Within LDA, carborundum (P63/mmc) is found to have a mean atomic volume of 16 A^3/atom. When SiC (R3m) is measured, the volume is 10.33 Å³/atom (diffraction). Within MACE-MPA-0 (machine-learned potential), Sr2ZrRuO6 (C2/m) is found to have a mean atomic volume of 13 A^3/atom. Within PBE, CrSb2 (Fdd2) (+1.5% biaxial strain in the (010) plane) is found to have a mean atomic volume of 24 A^3/atom. When unstrained CrSb2 (Pnnm) is measured, the volume is 22.59 Å³/atom (diffraction). silicon(IV) oxide (P6222) (+0.8% equibiaxial strain in (10-10)) was studied in MACE-MPA-0 (machine-learned potential), where its mean atomic volume equals 14 A^3/atom. In the lab, unstrained SiO2 (P6222) shows a volume of 13.23 Å³/atom (diffraction). Within PBEsol, double perovskite barium magnesium tungstate (Fm-3m) (-1.6% equibiaxial strain in (001)) is found to have a mean atomic volume of 13 A^3/atom. In the lab, unstrained Ba2MgWO6 (Fm-3m) shows a volume of 13.32 Å³/atom (diffraction). Within PBE, KTiOTe (Pmm2) (+2% equibiaxial strain in (010)) is found to have a mean atomic volume of 28 A^3/atom. Within PBE, Co2Ge (Pnma) (-0.75% uniaxial strain along [100]) is found to have a mean atomic volume of 12 A^3/atom. Within rVV10, FeC2N2S2 (P-1) (-0.8% equibiaxial strain in (001)) is found to have a mean atomic volume of 15 A^3/atom. When unstrained FeC2N2S2 (C2/m) is measured, the volume is 16.92 Å³/atom (10 K, diffraction). Within PBE, Tm3Mn2C6 (P63/m) is found to have a mean atomic volume of 12 A^3/atom. ordered W0.5Mo0.5Al5 (P312) (-1% equibiaxial strain in (0001)) was studied in EAM (force field), where its mean atomic volume equals 17 A^3/atom. Within PBEsol, ordered In0.5GaAl0.5Se3 (R3) is found to have a mean atomic volume of 22 A^3/atom. Within PBEsol, PtNiGeSi (Pmc21) (-1% equibiaxial strain in (001)) is found to have a mean atomic volume of 14 A^3/atom. Within PBE+D3(BJ), silver monoiodide (F-43m) (input structure in space group I-4m2) is found to have a mean atomic volume of 34 A^3/atom. In the lab, AgI (F-43m) shows a volume of 34.31 Å³/atom (diffraction). Si3P4 (I-43d) was studied in PET-OMat-S (machine-learned potential), where its mean atomic volume equals 19 A^3/atom. Within PBEsol, TaAgCo2 (P4/mmm) is found to have a mean atomic volume of 13 A^3/atom. In2GaP3 (Imm2) was studied in PBE, where its mean atomic volume equals 25 A^3/atom. Within SevenNet-l3i5 (machine-learned potential), Ni3S4 (Fd-3m) is found to have a mean atomic volume of 15 A^3/atom. Experiment gives it a volume of 16.05 Å³/atom (diffraction). Within rev-vdW-DF2, Sb2O3 (Fd-3m) (+0.5% biaxial strain in the (001) plane) is found to have a mean atomic volume of 17 A^3/atom. Experiment gives unstrained Sb2O3 (Fd-3m) a volume of 17.10 Å³/atom (diffraction). Within PBEsol, In5BN6 (P3m1) is found to have a mean atomic volume of 14 A^3/atom. Within PBE, ordered Sc0.6In0.2Al0.2N (R3m) ([1-100] axis strained uniaxially by +1%) is found to have a mean atomic volume of 11 A^3/atom. Within CHGNet 0.3.0 (machine-learned potential), YCd4PO4 (P4/mmm) is found to have a mean atomic volume of 17 A^3/atom. Within EAM (force field), PtPb4 (P4/nbm) (remark: doubtful: it relaxed to a cell whose proportions differ from the given one's by over 8%) is found to have a mean atomic volume of 29 A^3/atom. Experimentally, PtPb4 (P4/nbm) has a volume of 26.55 Å³/atom (diffraction). BaLi2 (P6/mmm) was studied in r2SCAN, where its mean atomic volume equals 39 A^3/atom. Within r2SCAN+D3(BJ), W3PtS5Se3 (P3m1) is found to have a mean atomic volume of 19 A^3/atom.